Calculations on Hf2CN (Pmmn) with r²SCAN yield a volume of 12.1 A^3/atom. With r²SCAN, we obtain for hexagonal BaAg2Ge3 (P6/mmm, No. 191) a volume of 22.3 A^3/atom. With r2SCAN+SOC, we obtain for trigonal MgCd7SSe7 (P3m1, No. 156) (biaxial ε∥ = -0.5%, (0001) plane) a volume of 27.9 A^3/atom. With HSE06, we obtain for tetragonal BaZn2InSn (I-4m2, No. 119) a volume of 25.6 A^3/atom. With GGA-PBEsol, we obtain for Al7P2As3Sb2 (R3m) (-1.5% biaxial strain in the (10-10) plane) a volume of 23.3 A^3/atom. Calculations on monoclinic Cd4SnGeO8 (C2/m, No. 12) with GGA-PBEsol yield a volume of 13.3 A^3/atom. With PET-MAD-S 1.6 (machine-learned potential), we obtain for FrCdCl3 (P63/mmc) a volume of 30.4 A^3/atom. With PET-OMAD-S (machine-learned potential), we obtain for cubic PtAlSi (F-43m, No. 216) a volume of 16.2 A^3/atom. Calculations on AgZrSe2 (P-3m1) with GGA-PBEsol yield a volume of 20.7 A^3/atom. Calculations on triclinic SeTe2 (P1, No. 1) (biaxial ε∥ = -0.5%, (001) plane) with r2SCAN+D3(BJ) yield a volume of 31.3 A^3/atom. Calculations on Rb2PdTe2 (Immm) with PET-OMAD-S (machine-learned potential) yield a volume of 34.3 A^3/atom. With GGA-PBEsol, we obtain for rhombohedral FeRh2In (R-3m, No. 166) (biaxial ε∥ = -1%, (0001) plane) (remark: not the ground state) a volume of 14.5 A^3/atom. Calculations on monoclinic WSnPtS6 (Cm, No. 8) with r2SCAN+rVV10 yield a volume of 20.7 A^3/atom. In experiments on unstrained CdS (F-43m), the volume is 24.81 Å³/atom (diffraction). Calculations on cubic CdS (F-43m, No. 216) (uniaxial strain ∥ [001]: -2%) with vdW-DF-cx yield a volume of 24.9 A^3/atom. With r2SCAN+D3(BJ), we obtain for trigonal Ba2SH2 (P-3m1, No. 164) (under an applied pressure of 6 GPa) a volume of 22.5 A^3/atom. Experiment gives unstrained Ba3SrNb2O9 (P63/mmc) a volume of 16.33 Å³/atom (diffraction). With r2SCAN+D3(BJ)+SOC, we obtain for trigonal Ba3SrNb2O9 (P-3m1, No. 164) (biaxial ε∥ = -4.5%, (10-10) plane) a volume of 14.7 A^3/atom. Calculations on Sr2CuAgAl4Si2 (C2) with HSE06 yield a volume of 20.2 A^3/atom. Calculations on trigonal Hf2SnS6 (P-3m1, No. 164) (under an applied pressure of 1.5 GPa) with r2SCAN+D3(BJ)+SOC yield a volume of 21.6 A^3/atom. Calculations on hexagonal SrPdO3 (P63mc, No. 186) with r²SCAN yield a volume of 13.9 A^3/atom. With LDA, we obtain for tetragonal YZn2Ga2 (I4/mmm, No. 139) a volume of 16.9 A^3/atom. Calculations on cubic MgSn (Pm-3m, No. 221) with r²SCAN yield a volume of 23.8 A^3/atom. Calculations on ZnAu2Al (Cm) with r²SCAN yield a volume of 16.1 A^3/atom. Calculations on monoclinic CsK2TlF4 (Cm, No. 8) with r²SCAN yield a volume of 22.3 A^3/atom. With HSE06+D3(BJ), we obtain for tetragonal Si3GeS8 (I-42m, No. 121) a volume of 20.4 A^3/atom. Calculations on orthorhombic Mg3V2O8 (Cmce, No. 64) (biaxial ε∥ = +0.5%, (001) plane) with r²SCAN yield a volume of 11.1 A^3/atom. With LDA, we obtain for cubic Al3GaN4 (P-43m, No. 215) a volume of 10.5 A^3/atom. Calculations on tetragonal Mg2CdZnO4 (P-4m2, No. 115) (uniaxial strain ∥ [001]: +1%) with optPBE-vdW yield a volume of 13.4 A^3/atom. With r²SCAN, we obtain for hexagonal BaO (P63/mmc, No. 194) (from an initial WZ structure) a volume of 24.9 A^3/atom. With MACE-MPA-0+D3(BJ) (machine-learned potential), we obtain for PtZr2S3Se3 (P3m1) a volume of 21.9 A^3/atom. Calculations on MgAs2 (I4122) (at 1 GPa) with r²SCAN yield a volume of 23.6 A^3/atom. Calculations on orthorhombic CsRb2KF4 (Imm2, No. 44) with r²SCAN yield a volume of 23.4 A^3/atom. With GGA-PBEsol, we obtain for Pb3CdTe4 (Pmmm) (-2% biaxial strain in the (001) plane) a volume of 31.0 A^3/atom.